Simulation summary

When ordered Cd0.75Zn0.25F2 (Cmmm, no. 65) is calculated with HSE06@PBE, the theoretical band gap Eg is 5.09 eV.
When cubic SrTiO3 (Pm-3m) (+2.4% uniaxial strain along [111]) is calculated with GW (G0W0 from PBE), the theoretical band gap Eg is 3.20 eV. Experimentally, unstrained SrTiO3 (Pm-3m) has a band gap of 3.2 eV (powder, photoelectrochemical photocurrent spectrum).
We ran WC on WGePt (I4mm, no. 107) and found that its theoretical band gap Eg is 0.00 eV.
We ran rev-vdW-DF2 on NaAsF4 (R-3m, no. 166) (lattice parameters set to NaSbF4 values) and found that its theoretical band gap Eg is 3.79 eV.
When a sheet of BiSc3Se2Te4 is calculated with HSE06, the theoretical band gap Eg is 1.43 eV.
When MgSnO2 (P3m1, no. 156) is calculated with HSE06, the theoretical band gap Eg is 0.00 eV.
When a sheet of ordered W0.75Mo0.25S2 (uniaxial strain of +2% in the sheet plane, transverse to the shortest primitive vector) is calculated with PBE, the theoretical band gap Eg is 1.75 eV.
When Ga6P5As (P3m1, no. 156) (biaxially strained by +2% in the (0001) plane) is calculated with PBE, the theoretical band gap Eg is 0.67 eV.
When CoRu2Ni (P-6m2) is calculated with PBE, the theoretical band gap Eg is 0.00 eV.
When wurtzite BeS (P63mc, no. 186) is calculated with HSE06@PBE, the theoretical band gap Eg is 4.59 eV. In experiments on BeS (F-43m), the band gap is 5.5 eV.
We ran PBE on ordered Cs0.6Rb0.4Br0.4I0.6 (I4/mmm, no. 139) (under uniaxial strain of +2.4% in the [001] direction, other dimensions fixed) and found that its theoretical band gap Eg is 3.74 eV.
When ThIrPb (P-62m, no. 189) is calculated with r²SCAN, the theoretical band gap Eg is 0.00 eV.